Computed values

| compound | symmetry | case | method | remark | result | lab value |
|---|---|---|---|---|---|---|
| MoReB | Fmmm | - | r²SCAN | - | net moment 0.00 μB/atom | - |
| VOCl | Pmmn, no. 59 | - | r2SCAN+rVV10 | - | bulk modulus 44 GPa | - |
| witherite (BaCO3) | Pnma, no. 62 | - | r²SCAN | - | density 4.30 g/cm³; cohesive energy 6.09 eV/atom | density = 4.3 g/cm³ (witherite) |
| Zr3MnSb5 | P6_3/mcm, no. 193 | - | r²SCAN | - | largest atomic moment 4.03 μB; magnetisation 0.00 T; size of the spin polarisation at Fermi level 0.0 %; lead of parallel spins over the best other order -9 meV per magnetic atom | - |
| CoFe3O6 | P-1 | - | HSE06 | - | largest atomic moment 3.94 μB; magnetisation 0.11 T; lead of parallel spins over the best other order -245 meV per magnetic atom | - |
| Mn5Al8 | I4/mmm, no. 139 | - | r²SCAN | - | density 4.22 g/cm³; energy above competing phases 103 meV/atom; cohesive energy 3.64 eV/atom; states at Fermi level 0.40 per eV per atom | - |
| NaNiF3 | R3 | - | r²SCAN | - | volume 11.5 Å³/atom | NaNiF3 (Pnma): volume = 11.42 Å³/atom (293 K, diffraction) |
| TlY5Se8 | I-4, no. 82 | - | r2SCAN+rVV10 | - | density 6.27 g/cm³; cohesive energy 5.22 eV/atom | - |
| Li4CaS3 | P-43m | - | r2SCAN+rVV10 | - | net moment 0.00 μB/atom | - |
| Co7O8 | I-4m2 | - | r2SCAN+U | - | energy of formation -1.10 eV/atom | - |
| Ba2CrRuO6 | P6_3mc, no. 186 | transition: Curie | r2SCAN linear response | - | Curie-Weiss temperature by linear response -997 K; magnon bandwidth by linear response 218 meV | - |
| SrTa2V2O11 | Cm, no. 8 | - | r²SCAN | - | volume 14.8 Å³/atom | - |
| YScF6 | Fm-3m, no. 225 | - | PBE0 | - | volume 18.4 Å³/atom | - |
| Ba2RuO3(BO3) | P6_3mc, no. 186 | - | r²SCAN | - | net moment 0.00 μB/atom | - |
| ThCo2Sn2 | I4/mmm | - | r²SCAN | - | net moment 0.42 μB/atom | - |
| Cs3PS3 | R3m | - | r2SCAN+rVV10 | - | density 3.82 g/cm³; cohesive energy 3.31 eV/atom | - |
| NaCrO2(SO4) | C2/m, no. 12 | - | r2SCAN+U | the magnetic order is undecided | net moment 0.11 μB/atom | - |
| LiFeF4 | C2, no. 5 | - | r2SCAN+U | - | largest atomic moment 4.02 μB; magnetisation 0.00 T; lead of parallel spins over the best other order -50 meV per magnetic atom | - |
| MgFeCrO4 | Imma, no. 74 | - | r2SCAN+U | - | density 4.39 g/cm³; energy above competing phases 19 meV/atom | - |
| LuTaO4 | P2_1, no. 4 | - | HSE06 | - | volume 11.2 Å³/atom | LuTaO4 (P2/c): volume = 11.92 Å³/atom (diffraction) |
| La4Al5Si3H4 | Pmm2, no. 25 | element: H | PBE | - | energy above rivals once emptied of H 6 meV per atom | - |
| Sc2ZnGa | P4/mmm, no. 123 | - | r²SCAN | - | net moment 0.00 μB/atom | - |
| V2AsCl | R-3m, no. 166 | - | r²SCAN | - | energy of formation -0.68 eV/atom | - |
| LuSiSe3 | R-3, no. 148 | - | HSE06 | - | calculated least direct gap 2.37 eV | - |
| SrTh2I6 | C2/m, no. 12 | - | r2SCAN+rVV10 | - | energy of formation -1.42 eV/atom | - |
| SmTl3 | Pm-3m, no. 221 | - | PBE | 4f moments left out | net moment 0.00 μB/atom | - |
| OsRe2S4Cl2 | C2/m, no. 12 | - | PBE | - | volume 30.9 Å³/atom | - |
| CsNbTe3 | P63/mmc | - | r2SCAN+rVV10 | - | net moment 0.00 μB/atom | - |
| K2NiF4-type K2CoF4 | I4/mmm | - | r²SCAN | - | energy of formation -2.72 eV/atom | - |
| V3Tc2F14 | P-1, no. 2 | - | r2SCAN+U | - | density 4.08 g/cm³; energy above competing phases 93 meV/atom | - |
| BaTi2N2Se2 | Immm | - | GW (G0W0@r2SCAN) | - | calculated band gap 1.03 eV | - |
| cubic K2LiAlF6 | Fm-3m, no. 225 | - | an optimally tuned hybrid | - | calculated band gap 13.82 eV | - |